Simulation summary

Formula; Space group; System; Theory; Remark; Conduction band minimum below the vacuum level [eV]; experimental value
cubic SrF2 (111) surface; Fm-3m, No. 225; 16.6 Å slab; HSE06@PBE; -; 1.04; -
alpha-cristobalite SiO2; P41212; (100) surface, 5.0 Å film; hybrid DFT (HSE06); -; 2.39; SiO2 (amorphous): electron affinity = 0.9 eV (298 K)
GaSe; -; 2D sheet; TPSS; -; 3.91; -
rocksalt CdS (001) surface; Fm-3m, No. 225; 13.6 Å slab; hybrid DFT (HSE06); -; 4.64; CdS (P63mc): electron affinity = 4.8 eV (single crystal, photoemission)
WTiO4; P21/c; (001) surface, 5.0 Å film; optB88-vdW; -; 4.78; -
Cs2NaScF6; Fm-3m; (110) surface, 9.1 Å film; rSCAN; -; 1.34; -
GaIn2PAs2 (010) surface; Cm, No. 8; 4.2 Å slab; DFT-PBEsol; -; 3.64; -
ordered CdS0.2Te0.8 (11-20) surface; R3m, No. 160; 4.6 Å slab; SCAN; -; 3.51; -
tetragonal BiOCl; P4/nmm, No. 129; 2D sheet, 3L; HSE06@PBE; -; 4.59; -
ordered Ge0.5Si0.5CrSe3; -; 2D sheet; DFT (LDA); doubtful; 4.93; -
WSSe; P3m1, No. 156; 2D sheet, 2L; PBE+SOC; -; 3.41; -
Ge2SSe; Pmc21; sheet, 1 layer; DFT (LDA); -; 3.65; -
BiZn (010) surface; Pbca, No. 61; 8.1 Å slab; WC; -; 4.04; -
PdSeO3; -; neutral vacant selenium site (Va_{Se}) in a sheet, 20 atoms per supercell; hybrid DFT (HSE06); doubtful; 4.67; -
ordered In0.6Al0.2Ga0.2P (010) surface; Cm, No. 8; 8.1 Å slab; AM05; -; 3.94; -
InYTeSe (11-20) surface; R3m, No. 160; 6.3 Å slab; DFT-PBEsol; -; 3.26; -
zincblende Si0.5Ge0.5 (110) surface; F-43m, No. 216; H-capped slab of thickness 15.7 Å; DFT-PBEsol; -; 3.64; -
Ga2O3; -; (100) film, about 12 Å thick; DFT-PBEsol; -; 4.87; -
beta-Ge3N4; P63/m; (0001) surface, 7.8 Å film; PBE+D3; -; 5.17; -
AlGaInAs3 (10-10) surface; P6_3mc, No. 186; 10.6 Å slab; DFT (LDA); -; 4.16; -
ZrOSe; P213; (001) surface, 11.6 Å film; DFT (r2SCAN); -; 2.89; -
2H-MoTe2; P63/mmc; sheet, 3 layers; HSE06@PBE; -; 3.59; MoTe2 (P63/mmc): electron affinity = 4.14 eV (film, 5.6 nm, UPS valence edge combined with the Tauc gap)
ordered Ge0.5Si0.5O2 (110) surface; C222_1, No. 20; 10.0 Å slab; DFT-PBE; -; 4.66; -
Al3As2Sb; P3m1; (11-20) surface, 4.1 Å film; HSE06@PBE; -; 3.42; -
Ge2N2O (010) surface; Cmc2_1, No. 36; 11.6 Å slab; PBE+D3(BJ); -; 4.68; -
ZnNaSb (100) surface; P4/nmm, No. 129; 4.5 Å slab; DFT-PBE; -; 3.05; -
hexagonal La2O3 (0001) surface; -; 12.4 Å slab; r2SCAN+D3(BJ)-ATM; -; 1.28; La2O3 (P-3m1): electron affinity = 1.9 eV
Ge2BiSbTe5 (010) surface; Cm, No. 8; 6.2 Å slab; hybrid DFT (HSE06); doubtful: differences from other cells or methods may come from unequal k-meshes, smearings or other settings; 3.76; -
InAlPAs; R3m; (11-20) surface, 8.1 Å film; DFT-PBEsol; -; 4.09; -
β-Si3N4; P63/m; (0001) surface, 7.3 Å film; hybrid DFT (HSE06); -; 3.35; Si3N4 (amorphous): electron affinity = 2.1 eV
ordered CaSe0.5Te0.5 (11-20) surface; R3m, No. 160; 9.5 Å slab; DFT (r2SCAN); -; 2.48; -
HfZrSe4; P21/m; (010) surface, 5.9 Å film; DFT-PBE; -; 4.41; -